- PrPd2Sb2 in I4/mmm, on the lattice of PrNi2Sb2: GGA-PBE spin polarization near the Fermi level 82.19 %, largest single-site spin moment (m_max) 2.203 μB
- KCsHCl in No. 99, +1.2% uniaxial strain along [001]: DFT-LDA electron band mass 0.81 m_e
- InAs, -1.6% biaxial strain in the (001) plane: DFT-LDA ΔE vs. the undeformed cell 3.481 meV/atom, average in-plane stress (tensile positive) -1.308 GPa
- Pb3HfZrTiO9 in P3m1: PET-MAD-S 1.6 (machine-learned potential) volume 13.8 A^3/atom
- AlScInN3 in C2/m, C2 order with 57% unlike pairs: GGA-PBE (remark: doubtful: it includes the strain energy of another functional's geometry) E_form -0.82 eV per atom
- Ca5Zn2O7 in C2/m: SevenNet-l3i5 (machine-learned potential) (remark: without LO-TO splitting) top zone-centre optical mode 472 cm-1
- RuCuAl4 in P4/nmm, +2% biaxial strain in the (001) plane, other dimensions held: GGA-PBEsol calculated band gap 0.00 eV
- ordered Ta₀.₅Nb₀.₅Mo in No. 35: GGA-PBEsol E_form -0.07 eV per atom
- Ga₃PAs₂ in No. 156, +1.5% shear strain between [0001] and [1-100]: RPBE direction-averaged hole mass m_h (harmonic mean) 0.111 m_e
- TiWO₄ in No. 44, +3.6% biaxial strain in the (001) plane: r²SCAN+D3(BJ)-ATM density of electronic states g(E) within roughly 0.2 eV on either side of the Fermi level 0.284 states/eV per atom
- NiPdFeMn in No. 99: r2SCAN meta-GGA magnetic moment per atom 2.03 Bohr magnetons per atom
- TiZr₂N₃ in No. 164, -0.5% biaxial strain in the (0001) plane: GGA-PBE density of electronic states g(E) within roughly 0.2 eV on either side of the Fermi level 0.343 states/eV per atom
- Zn₆SnSeTe₆ in No. 8: GGA-PBE calculated band gap 0.30 eV
- Al4Zr2C5 in R-3m: DFT-LDA volume 11.5 A^3/atom [lab value: Al4Zr2C5 (R3m): volume = 11.86 Å³/atom (diffraction)]
- Mg5Zn2O7 in C2/m, +4.5% uniaxial strain along [010], other dimensions held: r²SCAN+D4 calculated direct band gap 4.087 eV
- ordered Hf₀.₂₅Zr₀.₂₅Ti₀.₅Si in No. 6: GGA-PBE unit cell dimension a 5.163 Å, lattice parameter b 3.718 Å, c 6.783 Å, theoretical density 6.095 g/cc, mean NN distance 2.544 Å, β (conventional cell) 91.07 deg
- GaSb: PET-OMAD-S (machine-learned potential) volume 28.5 A^3/atom
- Sc4Co7Ge6 in Im-3m, -0.8% uniaxial strain along [111]: DFT-LDA volume 13.2 A^3/atom
- Al: GGA-PBEsol density of electronic states g(E) within roughly 0.2 eV on either side of the Fermi level 0.384 states/eV per atom, ⟨v_F⟩ 14.91 10⁵ m/s, isotropic shear modulus μ (Hill approximation) 35.39 GPa, isotropic Young's modulus in the Voigt–Reuss–Hill (VRH) scheme 92.95 GPa, elastic stiffness c11 122.6 GPa, elastic stiffness c12 63.05 GPa [lab value: shear modulus = 27 GPa (fcc), Young's modulus = 70.6 GPa, C11 = 107 GPa (fcc, single crystal), C12 = 60.7 GPa (300 K)]
- GaCuSiO₄ in No. 9, -0.5% biaxial strain in the (001) plane: r2SCAN meta-GGA electron band mass 1.06 m_e
- Y2O3 in Pbcn: GGA-PBE volume 14.3 A^3/atom [lab value: Y2O3 (Ia-3): volume = 14.87 Å³/atom (diffraction)]
- Ge₇C in No. 156: GFN1-xTB (tight binding) volume 21.5 A^3/atom
- Al₂YLaO₆ in No. 155, +1.2% biaxial strain in the (0001) plane: MACE-MPA-0 (machine-learned potential) ΔE vs. the undeformed cell 4.236 meV/atom, average in-plane stress (tensile positive) 5.163 GPa
- InFeCu₂F₇ in No. 74: PBE+U magnetic moment per atom 0.00 Bohr magnetons per atom